Simulation summary

RbYS2 [P63/mmc] by r²SCAN+rVV10 => volume 26.9 Å3/atom [experimental value: RbYS2 (R-3m): volume 26.95 Å³/atom (302 K, diffraction)]
TaPdIn [F-43m] by r2SCAN meta-GGA => total magnetic moment per atom 0.00 μB per atom
barium zirconium selenide [Pm-3m] by r²SCAN+rVV10 => volume 28.7 Å3/atom
Rb11Ni4Te3O19 [P1] by r²SCAN+U => E_form -1.45 eV/atom
hexagonal ScRuSi by DFT (PBE) => bulk modulus K 159 GPa
Co3InSnGe [Cmmm] by r2SCAN meta-GGA => theoretical density 8.16 g/cm3, E_compound − E_competing phases 115 meV atom⁻¹, E_coh per atom 3.88 eV/atom, N(EF) 0.53 per eV per atom
Nb2S9 [C2] by HSEsol => theoretical Eg (direct) 2.24 eV, theoretical density 2.58 g/cm3, E_compound − E_competing phases 161 meV atom⁻¹
PdIF [Pc] by rev-vdW-DF2 => theoretical density 6.71 g/cm3, E_compound − E_competing phases 37 meV atom⁻¹
KNiFeCl6 [P21/m] by r²SCAN+U+rVV10 => volume 22.7 Å3/atom
Sc3Os [Pm-3n] by r2SCAN meta-GGA => volume 19.6 Å3/atom
BaSc2O4 [P21/m] by DFT (PBE) => total magnetic moment per atom 0.00 μB per atom
Lu3TaO7 [Pnma] by r²SCANh => volume 12.7 Å3/atom
PtC2O2Cl2 [Cmcm], gap: HSE06, wavelength: 589, thickness: 500 by an independent-particle absorption spectrum (r²SCAN+D4, shifted to HSE06's gap) => Abbe's number 20.7
Sr2PI [Fd-3m] by HSEsol => theoretical bandgap 2.00 eV
La4Tc3O12 [R-3] by r2SCAN meta-GGA => theoretical density 7.14 g/cm3, E_compound − E_competing phases -5 meV atom⁻¹, E_coh per atom 6.43 eV/atom
LaNb3O6 [P-62m] by r2SCAN meta-GGA => theoretical density 6.26 g/cm3, E_compound − E_competing phases -50 meV atom⁻¹, E_coh per atom 7.02 eV/atom